DFT results

tetragonal ZnCdS$_{2}$ (P$\bar{4}$m2, #115) by BLYP (remark: without LO-TO splitting) → top zone-centre optical mode 282 cm-1
rock salt CaO, +2% (001) biaxial strain by PBEsol+D4 (remark: without LO-TO splitting) → top zone-centre optical mode 309 cm-1 [experimental value: unstrained CaO (Fm-3m): highest zone-centre phonon 295 cm⁻¹ (infrared dielectric response)]
trigonal Ga$_{3}$NPAs (P3m1, #156), +3.6% (11$\bar{2}$0) biaxial strain by PBEsol → ε$_{⊥}$ (normal to the (11$\bar{2}$0) plane) -2.639 %
monoclinic Mo$_{5}$HfN$_{6}$ (C2/m, #12) by r²SCAN → DOS within ~0.4 eV of E$_{F}$ 0.352 states/eV per atom
ilmenite-type SnMgO$_{3}$ (R$\bar{3}$, #148) by LDA → volume per atom 11.0 Å^3/atom
In3GaO6 (R3) by r²SCAN+D3(BJ)-ATM → volume per atom 11.8 Å^3/atom
tetragonal Zr$_{2}$HfSiO$_{8}$ (I$\bar{4}$, #82) by PBE → directionally averaged hole effective mass (harmonic mean) 2.208 m₀
trigonal Zn$_{5}$Mg$_{3}$O$_{8}$ (P3m1, #156) by HSE06@PBE → calculated band gap 2.92 eV
monoclinic SiO$_{2}$ (C2, #5) by r²SCAN (remark: doubtful: it includes the strain energy of another functional's geometry) → formation energy from the elements -3.00 eV/atom [experimental value: SiO2 (alpha quartz, P3121): formation enthalpy -910.94 kJ/mol]
t-ZrO$_{2}$, +3% strain applied along the [110] axis by PBE (remark: doubtful) → directionally averaged hole effective mass (harmonic mean) 1.401 m₀
cubic PdSe (F$\bar{4}$3m, #216) by PBEsol → volume per atom 22.0 Å^3/atom [experimental value: PdSe (P42/mbc): volume 19.50 Å³/atom (153 K, diffraction)]
Mg2TiMnO6 (P4/mmm) by WC (remark: not the ground state; doubtful) → DOS within ~0.2 eV of E$_{F}$ 0.068 states/eV per atom, spin polarization P close to the Fermi level 57.90 %